First-principles data

1. rhombohedral Y₂PdZnO₆ (No. 148): HSE mean atomic volume 11.8 Å³ per atom
2. monoclinic Co₂CuAl₄ (No. 12): PET-OMat-S (machine-learned potential) (remark: without LO-TO splitting) highest optical phonon frequency at Γ 352 cm⁻¹
3. MnFe8Co3Pd4 (P4mm): HSE net spin moment 2.32 μB/atom
4. tetragonal Pd₂B (No. 140): BLYP mean atomic volume 12.7 Å³ per atom [experimental value: Pd2B (Pnnm): volume 12.47 Å³/atom (diffraction)]
5. orthorhombic YSeCl (No. 59): rev-vdW-DF2 mean atomic volume 28.5 Å³ per atom
6. CsCl-type LaIn (No. 221): HSEsol+SOC theoretical electronic band gap 0.00 eV
7. trigonal Hg₃SiS₂F₆ (No. 164): r2SCAN+D3(BJ) formation energy -1.98 eV/atom
8. orthorhombic Cu₂SnTe₃ (No. 44), at 2 GPa: r²SCAN mean atomic volume 27.7 Å³ per atom
9. orthorhombic Hf₂Pt₃Ni₃ (No. 47): GGA-PBEsol mean atomic volume 14.2 Å³ per atom
10. tetragonal CrPd₃ (No. 139), -2.4% biaxial strain in the (001) plane: PBEsol+DMFT largest screened d-shell local moment in the paramagnetic phase 4.002 μ_B, largest instantaneous d-shell magnetic moment 4.147 μ_B
11. hexagonal Fe₃Se₄ (No. 176), on the lattice of Ti3Se4: GGA-PBEsol mean NN distance 2.336 Å, mean Fe-site bond distance (CN = 6) 2.508 Å
12. cubic DyPtPb (No. 216): GGA-PBEsol (remark: not the ground state) formation energy -0.76 eV/atom
13. Mg2ScAl (I4/mmm), on the lattice of Mg2ScZn: r²SCAN mean NN distance 2.943 Å, mean Al-site bond distance (CN = 8) 2.893 Å
14. triclinic TiSSe₄O₁₂ (No. 2): MACE-MPA-0 (machine-learned potential) (remark: without LO-TO splitting) highest optical phonon frequency at Γ 851 cm⁻¹
15. BaLa2Ir (R-3m): AM05 density of states N(E) averaged over approximately EF ± 0.2 eV 0.906 states/eV per atom
16. monoclinic LaPtAu₂ (No. 15), +0.8% uniaxial strain along [100]: MACE-MPA-0 (machine-learned potential) mean atomic volume 22.2 Å³ per atom
17. Cs2PbO2 (P-1): r²SCAN formation energy -1.40 eV/atom
18. tetragonal LaAgAuGa₂ (No. 129): rVV10 density of states N(E) averaged over approximately EF ± 0.2 eV 0.640 states/eV per atom, G_Hill 20.96 GPa, Hill-averaged Young's modulus 57.57 GPa, elastic stiffness constant C11 109.3 GPa, elastic stiffness constant C12 44.09 GPa, elastic stiffness constant C13 72.03 GPa
19. trigonal MgCdHg₂Se₄ (No. 156), P3m1 order with 10% unlike pairs: GGA-PBEsol E_rel (reference: P3m1 ordering, 20% unlike pairs) -1.513 meV/atom
20. triclinic Ir₄Pt₆Ni₂CuAu₃ (No. 1): GGA-PBEsol mean atomic volume 14.4 Å³ per atom
21. tetragonal Mg₄RuAg₃ (No. 123): revTPSS formation energy -0.08 eV/atom
22. tetragonal PbZn₄Se₅ (No. 119): GGA-PBEsol me* 0.40 m₀
23. orthorhombic CaInNiO₄ (No. 19): PBE+U mean atomic volume 13.6 Å³ per atom
24. tetragonal K₂NiF₄ (No. 139): AM05 (remark: not the ground state) maximum spin magnetic moment on a single atom 1.670 μ_B [experimental value: ordered moment 2 μB (K2NiF4 type, for Ni)]
25. tetragonal Pb₄MnSe₂Te₃ (No. 107), +2.4% biaxial strain in the (001) plane: TASK (remark: not the ground state) theoretical electronic band gap 1.35 eV
26. monoclinic GaInO₃ (No. 10): GAM formation energy -1.40 eV/atom
27. RuNi4Al5 (P4/mmm), +1.5% uniaxial strain along [001], other dimensions held: SevenNet-l3i5 (machine-learned potential) strain energy Es 1.768 meV/atom, uniaxial stress σ (positive in tension) 2.994 GPa
28. cubic VRh₃ (No. 221), +0.8% biaxial strain in the (001) plane: DFT-LDA (remark: doubtful: the average over energy may be far from the value at the Fermi level itself, and can even change the other way) density of states N(E) averaged over approximately EF ± 0.2 eV 0.622 states/eV per atom
29. trigonal TiMoNbO₆ (No. 163): r²SCAN (remark: not the ground state; doubtful) hole eff. mass (directional harmonic avg.) 1.707 m₀
30. monoclinic Bi₂Se₅ (No. 12): r2SCAN+D3(BJ) (remark: doubtful: it includes the strain energy of another functional's geometry) formation energy -0.11 eV/atom
31. monoclinic CaBiSe₂Br (No. 12), +1.5% biaxial strain in the (001) plane, other dimensions held: N12 me* 0.29 m₀
32. tetragonal Ir₄Cd₃Si (No. 139): r²SCAN elastic stiffness constant C33 241.6 GPa, elastic stiffness constant C44 35.52 GPa, Poisson's ratio (Voigt–Reuss–Hill average) 0.386, polycrystalline longitudinal sound velocity 4.184 km s⁻¹, polycrystalline transverse sound velocity 1.802 km s⁻¹, Debye temperature (elastic) 242.8 K